Crystal, Space group, Case, experiment, Theory, Computed Eg^dir [eV]
Bi₃PO₇, No. 2, in the unit cell of Bi₃SbO₇, -, HSE06@PBE, 4.121
InGaPSb, No. 156, +2.4% (0001) biaxial strain, -, r2SCANh, 0.564
Sr2Pb2O3S, Fmm2, +0.8% biaxial strain in the (001) plane, -, rev-vdW-DF2, 0.584
Zn4TeSSe2, P3m1, -, -, HSE06@PBE, 1.200
Pb3HfTi2O9, P4mm, -, -, HSE06 hybrid DFT, 3.891
alpha-PbO, -, -1.5% (001) biaxial strain, "unstrained PbO (P4/nmm): smallest direct gap 2.84 eV (300 K, optical absorption)", DFT-LDA, 2.067
NaTaO3, P4/mbm, at 8 GPa, "NaTaO3 (perovskite, Pnma) at ambient pressure: band gap 4.0 eV (approximate)", r2SCAN+SOC, 3.176
CdZnSeTe, P3m1, -1.5% biaxial strain in the (10-10) plane, -, DFT (PBE), 0.665